According to DFT-r2SCAN, wurtzstannite CZTS has a volume of 20 Å³ per atom. Experimentally, Cu2ZnSnS4 (I-4) has a volume of 20.02 Å³/atom (293 K, diffraction).
At the DFT-PBEsol level, ScP2S4I (space group P4/mmm) shows a density of states within about 0.2 eV of the Fermi level of 0.271 states/eV per atom.
According to DFT-PBE, SnTi (space group #186) has a net moment of 0.4 μB per atom.
According to PET-OMat-S (machine-learned potential), HfO8V3 (space group #47) has a volume of 11 Å³ per atom.
According to DFT-r2SCAN, palladium monogermanide (space group #194) (remark: without LO-TO splitting) has a top optical phonon of 187 cm⁻¹.
According to SCAN, Mg4SSeTe2 (space group #111) (+1% biaxial strain in the (001) plane) has a volume of 29 Å³ per atom.
According to DFT-PBE, AuHgSn8 (space group #21) (+0.8% uniaxial strain along [100]) has a lattice constant a of 6.809 Å, a lattice constant b of 12.00 Å, a lattice constant c of 6.704 Å, a density of 8.171 g/cm³, a mean distance to the nearest neighbour of 2.933 Å and a shortest distance from Hg to its first shell of neighbours of 3.013 Å.
At the DFT-r2SCAN level, VW2CN2 (space group Cm) (remark: doubtful: it includes the strain energy of another functional's geometry) shows an energy of formation of -0.7 eV per atom.
According to DFT-PBEsol, CN2Nb3Ta3 (space group #156) (-1.5% biaxial strain in the (0001) plane) has a density of states within about 0.2 eV of the Fermi level of 0.388 states/eV per atom, an energy relative to the unstrained cell of 8.976 meV/atom and a mean in-plane stress, positive in tension of -7.052 GPa.
According to CHGNet 0.3.0 (machine-learned potential), antifluorite beryllium carbide (+3% uniaxial strain along [110]) has a volume of 7 Å³ per atom. In experiments on unstrained Be2C (Fm-3m), the volume is 6.77 Å³/atom (diffraction).
At the DFT-r2SCAN level, Ag2AlAu (space group #156) (at 2.5 GPa) shows a density of states within about 0.2 eV of the Fermi level of 0.180 states/eV per atom.
At the r²SCAN+rVV10 level, MoAl (space group R-3m) shows a calculated band gap of 0.0 eV.